First-principles data

Formula  Space group  Case  measured  Method  Cell volume per atom [Å3/atom]
Ge3Si3C  Cm, no. 8  uniaxial [001] strain of -1%  -  PET-MAD-S 1.6 (machine-learned potential)  18
ordered Al0.5Ga0.5P  P3m1, no. 156  +1% biaxial strain parallel to (0001)  -  GFN1-xTB (tight binding)  22
MnTl2V2O8  P4bm, no. 100  -  -  PBE+U  18
BaAl2HfO6  R32  at 12 GPa  -  MACE-MPA-0 (machine-learned potential)  11
B2 PtMn  Pm-3m  at 10 GPa  PtMn (P4/mmm) at ambient pressure: volume = 14.66 Å³/atom (diffraction)  DFT (PBEsol)  14
GeBi3SbSe7  P3m1  -  -  rVV10  29
antifluorite Cu2Te  -  -  -  r2SCAN meta-GGA  19
Sr2HfSnO6  I4/m, no. 87  -  -  DFT (PBEsol)  13
KYS2  R-3m, no. 166  -  volume = 25.54 Å³/atom (293 K, diffraction)  r2SCAN meta-GGA  26
Ce2NAs  P3m1, no. 156  -  -  DFT (PBEsol)  25
InGaAlN3  P21, no. 4  -  -  DFT (PBEsol)  12
Zr3CN  R3c, no. 161  +1% biaxial strain parallel to (10-10)  -  DFT-LDA  14
InGaAl2N4  P-6m2  -  -  r2SCAN+D3(BJ)-ATM+SOC  11
Ga2AlSb3  Imm2, no. 44  at a pressure of 3 GPa  -  DFT (PBE)  28
AlN  F-43m  +0.75% biaxial strain in the (111) plane  unstrained AlN (P63mc): volume = 10.43 Å³/atom (diffraction)  DFT (PBE)  11
In5AlAs6  Cm, no. 8  -  -  r2SCAN meta-GGA  27